Calculated properties

Stillinger-Weber (force field) gives monoclinic Cd4S3Se in Cm (at 2 GPa) an atomic volume of 25 Å³/atom.

SevenNet-0 (machine-learned potential) predicts that hexagonal B2V in P63/mmc has an atomic volume of 9 Å³/atom. In experiments on B2V (P6/mmm), the volume is 7.93 Å³/atom (295 K, diffraction).

PBE+D3(BJ) predicts that trigonal Mo4S5SeTe2 in P3m1 (at 4 GPa) has an atomic volume of 18 Å³/atom.

PBEsol gives monoclinic Ge2NiRu in P21/m (+2.4% biaxial strain in the (001) plane) an atomic volume of 14 Å³/atom.

Stillinger-Weber (force field) gives zinc-blende SZn in F-43m an atomic volume of 20 Å³/atom. As measured, it has a volume of 20.51 Å³/atom (diffraction).

r2SCAN predicts that orthorhombic HgPbSSe in Pmm2 has an atomic volume of 33 Å³/atom.

MACE-MPA-0 (machine-learned potential) predicts that Ge2C in P3m1 has an atomic volume of 15 Å³/atom.

PBE gives marcasite-type FeSe2 (remark: doubtful) an atomic volume of 17 Å³/atom. In the lab, it shows a volume of 16.61 Å³/atom (diffraction).

PBEsol predicts that TaNbSb2 in Pc has an atomic volume of 21 Å³/atom.

PBEsol predicts that tetragonal Al2AsSb in P-4m2 (+2% uniaxial strain along [110]) has an atomic volume of 26 Å³/atom.

r²SCAN+rVV10 gives monoclinic B4In3P7 in Cm (at 2 GPa) an atomic volume of 19 Å³/atom.

PBE gives orthorhombic MoNiSi2 in Pmn21 an atomic volume of 13 Å³/atom.

PET-MAD-S 1.6+D3(BJ) (machine-learned potential) gives monoclinic As2In4PSb in Cm an atomic volume of 29 Å³/atom.

PBEsol predicts that cubic Br3CsPb in Pm-3m has an atomic volume of 41 Å³/atom. When it is measured, the volume is 40.45 Å³/atom (diffraction).

rSCAN predicts that fcc Ti has an atomic volume of 17 Å³/atom. Experimentally, Ti (P63/mmc) has a volume of 17.66 Å³/atom (diffraction).

PBEsol predicts that monoclinic Al2BInN4 in Cm (at 6 GPa) has an atomic volume of 9 Å³/atom.

r2SCAN predicts that orthorhombic Al2Ba3In2 in Immm has an atomic volume of 37 Å³/atom.

PBE gives cubic Al4Co3Rh in Im-3m an atomic volume of 12 Å³/atom.

MACE-MPA-0 (machine-learned potential) gives orthorhombic Si2TaTi in Cmmm an atomic volume of 15 Å³/atom.

rev-vdW-DF2 predicts that AlBNAs in Cm has an atomic volume of 14 Å³/atom.

PBE predicts that γ′-CFe4 has an atomic volume of 11 Å³/atom.

PBE gives monoclinic CdSe3TeZn3 in Cm (-2.4% uniaxial strain along [010]) an atomic volume of 27 Å³/atom.

PBE gives rhombohedral AsGa5N2P2 in R3m an atomic volume of 18 Å³/atom.

MACE-MPA-0 (machine-learned potential) gives Ge5SiN8 in R-3m an atomic volume of 10 Å³/atom.

PET-MAD-S 1.6 (machine-learned potential) predicts that trigonal MoN3Nb2 in P-3m1 (remark: doubtful: it relaxed to a cell whose proportions differ from the given one's by over 8%) has an atomic volume of 11 Å³/atom.

PBE gives rhombohedral SSeSn2 in R-3m an atomic volume of 26 Å³/atom.

PBEsol predicts that monoclinic BiSbTe4 in C2/m has an atomic volume of 31 Å³/atom.

PBEsol predicts that Zr5WN6 in C2/m has an atomic volume of 11 Å³/atom.

PET-OMat-S+D3(BJ) (machine-learned potential) predicts that rhombohedral Cl4Cs6O in R-3c (+1% biaxial strain in the (0001) plane) has an atomic volume of 39 Å³/atom. In the lab, unstrained Cl4Cs6O (R-3c) shows a volume of 38.18 Å³/atom (diffraction).

LDA gives galena (PbS) in Fm-3m an atomic volume of 25 Å³/atom. In experiments on it, the volume is 25.86 Å³/atom (120 K, diffraction).

PET-OMat-S (machine-learned potential) gives NaSn2As2 in R-3m an atomic volume of 27 Å³/atom. Experiment gives it a volume of 25.55 Å³/atom (diffraction).

PBE+D4 gives tetragonal Al5Ga3N8 in P-4 (-1.2% biaxial strain in the (100) plane) an atomic volume of 11 Å³/atom.